Calculated properties

Calculations on VMg<sub>2</sub>N<sub>3</sub> [Cmc2<sub>1</sub>] with hybrid DFT (HSE06) yield a calculated band gap E<sub>g</sub> of 3.06 eV.
Calculations on mu-Fe<sub>7</sub>Ta<sub>6</sub> with DFT (r2SCAN) yield a G-modulus of 103 GPa and a Young's modulus E of 261 GPa. In the lab, Fe7Ta6 (R-3m) shows a Young's modulus of 269 GPa (nanoindentation).
Calculations on BiLaBa<sub>2</sub>O<sub>6</sub> [C2/m] with hybrid DFT (HSE06) yield a calculated smallest direct band-gap energy E<sub>g</sub>,dir of 3.79 eV. Experiment gives BiLaBa2O6 (C2/m) an optical gap of 1.77 eV (monoclinic double perovskite, powder, diffuse reflectance).
With evGW0, we obtain for rutile tin(IV) oxide a calculated band gap E<sub>g</sub> of 3.53 eV. As measured, it has a band gap of 3.7 eV (n-type).